DFT results

Al2 Mn1 Pd1 (space group P4/mmm) was studied in GGA-PBEsol, where its formation energy equals -0.57 eV/atom.

Within r²SCAN, B4 Mo1 Nb1 Re1 V1 (space group Cm) (1 + 1 superlattice) is found to have a mean distance from Mo to its 7 nearest neighbours of 2.349 Å and a mean distance from Re to its 7 nearest neighbours of 2.347 Å.

Within vdW-DF2, Al2 Ca2 Ga2 Ge1 Sn1 (space group Cmm2) (2 + 2 superlattice) is found to have a density of states within about 0.4 eV of the Fermi level of 0.481 states/eV per atom.

Al1 Br4 Cu1 (space group I-4) was studied in GGA-PBEsol (remark: doubtful), where its hole mass (harmonic mean over directions) equals 3.231 m_e.

Within GGA-PBEsol, As2 Ga3 In1 N1 P1 (space group Pm) (2 + 2 superlattice) is found to have a volume of 19.9 Å³/atom.

Within GGA-PBEsol, Fe4 Ga1 In1 (space group P-3m1) (1 + 1 superlattice) is found to have a bulk modulus of 159 GPa.

MoWFe2Pt4 (space group P4/mmm) (2 + 2 superlattice) was studied in GGA-PBEsol, where its net magnetic moment equals 0.82 μB/atom.

Within mBEEF, LaAlY2Ag4 (space group P4/nmm) (2 + 2 superlattice) (remark: doubtful: it includes the strain energy of another functional's geometry) is found to have a formation energy of -0.35 eV/atom.

Pb3S2I2 (space group C2/m) was studied in GGA-PBEsol, where its volume equals 33.8 Å³/atom.

Au1 La2 Li1 O2 S2 (space group P-4m2) was studied in HSE, where its mean electron effective mass equals 0.37 m_e.

Hf4Ir3Rh3 (space group Cmme) (2 + 2 superlattice) was studied in GGA-PBEsol, where its volume equals 16.4 Å³/atom.

Ir2 Pd1 Pt2 V1 (space group C2/m) (1 + 1 superlattice) was studied in HSE, where its volume equals 14.2 Å³/atom.

When NiSi2 (Fm-3m) is measured, the volume is 13.17 Å³/atom (diffraction). Within r²SCAN, CaF2-type NiSi2 is found to have a volume of 13.0 Å³/atom.

Within SevenNet-l3i5 (machine-learned potential), TaNiPt (space group Amm2) (1 + 1 superlattice) is found to have a volume of 14.9 Å³/atom.

Within PBEsol+DMFT, α-MoB2 (space group P6/mmm) is found to have a largest lasting moment of a d shell in the paramagnet of 0.148 μB, a largest instantaneous moment of a d shell of 1.746 μB and a mass enhancement of the quasiparticles of 1.132.

Within GGA-PBEsol, Ag1 As1 In3 Sb1 Se2 (space group Pmm2) (1 + 1 superlattice) is found to have a volume of 29.4 Å³/atom.

Sc2CoNiZn2 (space group Pmma) (2 + 2 superlattice) was studied in GGA-PBEsol, where its formation energy equals -0.38 eV/atom.

Co1 Ir1 Ti8 (space group P4/m) (1 + 1 superlattice) was studied in SG4, where its volume equals 15.2 Å³/atom.

Measurements on Ge1 Ir1 (Pnma) find a formation enthalpy of -66.2 kJ/mol (by direct synthesis calorimetry). Ge1 Ir1 (space group Pnma) was studied in r²SCAN, where its formation energy equals -0.35 eV/atom.

MnCu5 (space group Amm2) was studied in HSE (remark: not the ground state), where its density of states within about 0.4 eV of the Fermi level equals 0.258 states/eV per atom, its spin polarisation near the Fermi level equals -9.22 % and its largest spin moment on one atom equals 4.279 μB.

Al1 In1 Se2 (space group Pmmn) (2 + 2 superlattice) was studied in HSE, where its computed band gap equals 0.55 eV.

Experiment gives VO2 (monoclinic, P21/c) a formation enthalpy of -713.8 kJ/mol (298 K). paramontroseite VO2 (space group Pnma) was studied in r²SCAN, where its formation energy equals -2.57 eV/atom.

Hf1 N4 Ru1 Ti1 Zr1 (space group P2/m) (1 + 1 superlattice) was studied in HSE, where its computed band gap equals 0.00 eV.

Within MS1, Al1 Sc1 Te3 (space group Imm2) (1 + 1 superlattice) (remark: doubtful) is found to have a mean electron effective mass of 1.58 m_e.

Within PET-OMAD-S (machine-learned potential), BaSrCd2Sb4 (space group P4mm) (1 + 1 superlattice) is found to have a formation energy of -0.60 eV/atom.

Within TM, Ge1 O4 Zr1 (space group I41/amd) (remark: doubtful: it includes the strain energy of another functional's geometry) is found to have a formation energy of -2.67 eV/atom.

HfNbSi2C4 (space group Pm) (2 + 2 superlattice) was studied in HSE (remark: doubtful: it includes the strain energy of another functional's geometry), where its formation energy equals -0.07 eV/atom.

Al2 La1 O6 Sc1 (space group P4/mmm) (1 + 1 superlattice) was studied in DFT-LDA, where its hole mass (harmonic mean over directions) equals 0.838 m_e.

Within GGA-PBEsol, Co4 Ir2 Mo1 Nb1 (space group C2) (2 + 2 superlattice) is found to have a net magnetic moment of 0.09 μB/atom.

Co4 Ni1 Pd1 Zr4 (space group Pmmn) (2 + 2 superlattice) was studied in BLYP, where its density of states within about 0.4 eV of the Fermi level equals 1.039 states/eV per atom.

Within HSE, As1 B2 P1 (space group P-4m2) (3 + 3 superlattice) is found to have a density of 4.225 g/cm³, a mean distance to the nearest neighbour of 2.004 Å, a lattice constant a of 3.283 Å, a lattice constant c of 13.95 Å, a mean distance from P to its 4 nearest neighbours of 1.983 Å and a mean distance from As to its 4 nearest neighbours of 2.041 Å.

Within rev-vdW-DF2, HfZrSe2Te2 (space group P3m1) (1 + 1 superlattice) is found to have a formation energy of -1.10 eV/atom.